Simulation summary

When LiFeF6 [P312, No. 149] (on the lattice of LiRuF6) is calculated with HSE06, the lowest optical phonon frequency at Γ (imaginary shown as negative) is -49.62 cm^-1.
When TaWMo2 [C2/m, No. 12] is calculated with SevenNet-0 (machine-learned potential), the lowest optical phonon frequency at Γ (imaginary shown as negative) is 72.05 cm^-1.
We ran PBEsol on LaNi3Cu2 [Cmmm, No. 65] and found that its lowest optical phonon frequency at Γ (imaginary shown as negative) is 87.58 cm^-1, its e-ph coupling constant is 0.219 and its conduction-electron mean free path at 300 K is 8.406 nm.
When CN [Pnnm, No. 58] (-1.5% biaxial strain in the (010) plane) is calculated with r2SCAN, the lowest optical phonon frequency at Γ (imaginary shown as negative) is 326.2 cm^-1.
When RbMg4P2As [P4/mmm, No. 123] is calculated with r2SCAN, the lowest optical phonon frequency at Γ (imaginary shown as negative) is 35.52 cm^-1, the directionally averaged lattice thermal conductivity κL at 300 K is 2.495 W/(m·K), the lattice contribution to the thermal conductivity normal to the c axis at 300 K is 3.420 W/(m·K), the phonon thermal conductivity along the c-axis at 300 K is 0.645 W/(m·K) and the κl,avg (300 K, no isotope scattering) is 2.558 W/(m·K).
When CaAlF6 [Fm-3m, No. 225] is calculated with SevenNet-l3i5 (machine-learned potential), the lowest optical phonon frequency at Γ (imaginary shown as negative) is -39.04 cm^-1.
We ran rVV10 on LiYI4 [C2/m, No. 12] and found that its lowest optical phonon frequency at Γ (imaginary shown as negative) is 44.15 cm^-1.
We ran r2SCAN+D4 on Cs2SiS3 [C2/m, No. 12] (-2.25% uniaxial strain along [010]) and found that its lowest optical phonon frequency at Γ (imaginary shown as negative) is 29.59 cm^-1, its mean electronic dielectric constant ε∞ is 3.348 and its long-wavelength index of refraction (isotropic average) is 1.830.
We ran PBEsol on NaBiTe2 [R3m, No. 160] and found that its lowest optical phonon frequency at Γ (imaginary shown as negative) is 72.44 cm^-1, its mean electronic dielectric constant ε∞ is 13.73, its directionally averaged lattice thermal conductivity κL at 300 K is 1.078 W/(m·K), its lattice contribution to the thermal conductivity normal to the c axis at 300 K is 1.240 W/(m·K), its κl,avg (300 K, no isotope scattering) is 1.083 W/(m·K) and its long-wavelength index of refraction (isotropic average) is 3.705. Experimentally, NaBiTe2 (alloy, Fm-3m) has a thermal conductivity of 0.64 W/(m K) (300 K).
When W4Mo2C3Si3 [P3m1, No. 156] is calculated with PET-MAD-S 1.6 (machine-learned potential), the lowest optical phonon frequency at Γ (imaginary shown as negative) is 58.81 cm^-1.
We ran PET-MAD-S 1.6 (machine-learned potential) on MgYAu2Cd2 [P-3m1, No. 164] (+1% biaxial strain in the (0001) plane) and found that its lowest optical phonon frequency at Γ (imaginary shown as negative) is 46.64 cm^-1.
We ran PBEsol on CuTlSSe [I2_12_12_1, No. 24] and found that its lowest optical phonon frequency at Γ (imaginary shown as negative) is 48.68 cm^-1.
We ran LDA on GeBi4Te7 [P-3m1] and found that its lowest optical phonon frequency at Γ (imaginary shown as negative) is 19.06 cm^-1.
We ran HSE06 on TiAgZnAl [Pmmm, No. 47] (remark: doubtful: it relaxed to a cell whose proportions differ from the given one's by over 8%) and found that its lowest optical phonon frequency at Γ (imaginary shown as negative) is 89.09 cm^-1.
We ran SevenNet-l3i5 (machine-learned potential) on CoCuSn8 [C222, No. 21] and found that its lowest optical phonon frequency at Γ (imaginary shown as negative) is 35.33 cm^-1.
We ran HSE06 on Ni3Zn3Al [R-3m, No. 166] and found that its lowest optical phonon frequency at Γ (imaginary shown as negative) is 89.77 cm^-1.
We ran HSE06 on BaBiO2I [I4mm, No. 107] and found that its lowest optical phonon frequency at Γ (imaginary shown as negative) is 49.00 cm^-1.
We ran r2SCAN on HfZr2C3 [P3m1, No. 156] (+0.8% biaxial strain in the (0001) plane) and found that its lowest optical phonon frequency at Γ (imaginary shown as negative) is 80.97 cm^-1.
We ran HSE06 on Ba2Ca2As2O [I4/mmm, No. 139] and found that its lowest optical phonon frequency at Γ (imaginary shown as negative) is 69.38 cm^-1.
When HfTa2C3 [Immm, No. 71] is calculated with PBEsol, the lowest optical phonon frequency at Γ (imaginary shown as negative) is 130.8 cm^-1.
We ran PET-OMAD-S (machine-learned potential) on Zr2Ti2AsSb [I4mm] and found that its lowest optical phonon frequency at Γ (imaginary shown as negative) is 91.26 cm^-1.
When Mg5SeTe4 [I-4m2, No. 119] (on the lattice of Mg5STe4) is calculated with r2SCAN+D3(BJ), the lowest optical phonon frequency at Γ (imaginary shown as negative) is 39.70 cm^-1, the mean electronic dielectric constant ε∞ is 4.891, the long-wavelength index of refraction (isotropic average) is 2.212 and the birefringence (ne − no) is 0.001.
When ZnSc2InN [P4/mmm] (on the lattice of MgSc2InN) is calculated with PBEsol, the lowest optical phonon frequency at Γ (imaginary shown as negative) is 43.14 cm^-1, the ab-plane electron-phonon resistivity at 300 K is 40.78 micro-ohm cm, the phonon-limited electrical resistivity ρc at 300 K is 60.54 micro-ohm cm, the e-ph coupling constant is 0.419 and the conduction-electron mean free path at 300 K is 5.207 nm.
We ran SevenNet-l3i5 (machine-learned potential) on Zn5SSe3Te [R3m, No. 160] and found that its lowest optical phonon frequency at Γ (imaginary shown as negative) is 27.55 cm^-1.
When ZrNb2Mo [P4/mmm, No. 123] is calculated with PBEsol, the lowest optical phonon frequency at Γ (imaginary shown as negative) is 117.2 cm^-1, the ab-plane electron-phonon resistivity at 300 K is 19.78 micro-ohm cm, the phonon-limited electrical resistivity ρc at 300 K is 27.21 micro-ohm cm, the e-ph coupling constant is 0.746 and the conduction-electron mean free path at 300 K is 3.432 nm.
We ran PBEsol on chalcopyrite-type CuPN2 (+0.75% uniaxial strain along [110]) and found that its lowest optical phonon frequency at Γ (imaginary shown as negative) is 114.9 cm^-1, its directionally averaged lattice thermal conductivity κL at 300 K is 14.71 W/(m·K), its lattice contribution to the thermal conductivity normal to the c axis at 300 K is 13.87 W/(m·K), its phonon thermal conductivity along the c-axis at 300 K is 16.39 W/(m·K) and its κl,avg (300 K, no isotope scattering) is 14.77 W/(m·K).
When Mg5SSe3Te [R3m, No. 160] is calculated with SevenNet-l3i5 (machine-learned potential), the lowest optical phonon frequency at Γ (imaginary shown as negative) is 34.46 cm^-1.
We ran SevenNet-0 (machine-learned potential) on CdPb3S3Se [R3m] (on the lattice of CdHg3S3Se) (remark: doubtful: a control may not isolate what it is meant to, or may not be quite as described) and found that its lowest optical phonon frequency at Γ (imaginary shown as negative) is -36.07 cm^-1.
When LiAgGa2S4 [I-42m, No. 121] (+1.2% biaxial strain in the (001) plane) is calculated with HSE06, the lowest optical phonon frequency at Γ (imaginary shown as negative) is 63.74 cm^-1.
We ran rVV10 on ZrSe2 [R-3m, No. 166] and found that its lowest optical phonon frequency at Γ (imaginary shown as negative) is 90.14 cm^-1.
When CdHg2Zn3Te6 [Pmm2, No. 25] is calculated with PBEsol, the lowest optical phonon frequency at Γ (imaginary shown as negative) is 20.48 cm^-1, the directionally averaged lattice thermal conductivity κL at 300 K is 1.917 W/(m·K) and the κl,avg (300 K, no isotope scattering) is 1.938 W/(m·K).
We ran HSE06 on HfNbRuZn [I4/mmm, No. 139] and found that its lowest optical phonon frequency at Γ (imaginary shown as negative) is 99.22 cm^-1.